{"formula": "ZrS2", "sg": "Fm-3m", "xc": "PW91", "cell volume per atom [Å^3/atom]": 20.5}
{"formula": "Pt2Ni3Ge2Si3", "sg": "P3m1", "xc": "DFT (r2SCAN)", "cell volume per atom [Å^3/atom]": 15.2}
{"formula": "Hf4W2BN", "sg": "P-3m1", "xc": "DFT-PBE", "cell volume per atom [Å^3/atom]": 16.1}
{"formula": "c-BN", "case": "under 4.5 GPa", "xc": "MACE-MPA-0 (machine-learned potential)", "cell volume per atom [Å^3/atom]": 5.9, "experiment": "BN (F-43m) at ambient pressure: volume = 5.91 Å³/atom (diffraction)"}
{"formula": "La2HfN2Te2", "sg": "P-6m2", "xc": "MACE-MPA-0 (machine-learned potential)", "cell volume per atom [Å^3/atom]": 23.3}
{"formula": "ZrNbN2", "sg": "P4/mmm", "xc": "DFT (LDA)", "cell volume per atom [Å^3/atom]": 11.0}
{"formula": "beta′-TaRu", "case": "+2% isotropic strain within the (001) plane", "xc": "DFT-PBE", "cell volume per atom [Å^3/atom]": 16.2, "experiment": "unstrained TaRu (P4/mmm): volume = 15.37 Å³/atom (diffraction)"}
{"formula": "Ni3Sn3Sb", "sg": "Cm", "xc": "SevenNet-0 (machine-learned potential)", "cell volume per atom [Å^3/atom]": 18.3}
{"formula": "Mg2Pt2TlHgSi2", "sg": "P3m1", "case": "+1.6% biaxial strain in the (0001) plane", "xc": "SevenNet-l3i5 (machine-learned potential)", "cell volume per atom [Å^3/atom]": 20.5}
{"formula": "orthorhombic CaF2", "case": "uniaxial strain ε = -3% along [010]", "xc": "DFT-PBEsol", "cell volume per atom [Å^3/atom]": 12.0, "experiment": "unstrained CaF2 (Fm-3m): volume = 13.59 Å³/atom (diffraction)"}
{"formula": "CoAgCu", "sg": "P3m1", "xc": "PET-OMat-S (machine-learned potential)", "remark": "not the ground state", "cell volume per atom [Å^3/atom]": 13.6}
{"formula": "L12 Fe3Pd", "sg": "Pm-3m", "case": "spins ferromagnetic", "xc": "DFT-PBE", "cell volume per atom [Å^3/atom]": 13.0, "experiment": "Fe3Pd (Pm-3m): volume = 13.91 Å³/atom (diffraction)"}